First-principles data

In6As2SbP3 (Cm); PBE; volume: 24.5 Å³ per atom
ZrSnO4 (No. 141); rigid-ion Morse (force field); volume: 13.5 Å³ per atom
Ag (Im-3m); MACE-MPA-0 (machine-learned potential); volume: 18.3 Å³ per atom; vs observed: Ag (Fm-3m): volume = 17.06 Å³/atom (diffraction)
CdPbSSe (No. 119); r2SCAN; volume: 25.1 Å³ per atom
Hf2ZrTiO8 (No. 82); PET-OMat-S (machine-learned potential); volume: 11.1 Å³ per atom
PtAuSn2 (No. 164); PBE; volume: 22.2 Å³ per atom
lanthanum(III) iodide (No. 148); SevenNet-l3i5+D3(BJ) (machine-learned potential); volume: 44.7 Å³ per atom
HfSiO4 (Cmmm); PBEsol; volume: 10.1 Å³ per atom; vs observed: HfSiO4 (I41/amd): volume = 10.73 Å³/atom (diffraction)
ScInN2 (R3m); PET-MAD-S 1.6+D3(BJ) (machine-learned potential); volume: 14.9 Å³ per atom
cubic caesium lead chloride (No. 221); PBE+D3(BJ); volume: 36.4 Å³ per atom; vs observed: volume = 35.22 Å³/atom (diffraction)
ordered Co2Si0.5Ge0.5 (No. 26); PET-OMat-S (machine-learned potential); volume: 11.1 Å³ per atom
Hf2CN (No. 123); PET-OMAD-S (machine-learned potential); volume: 11.8 Å³ per atom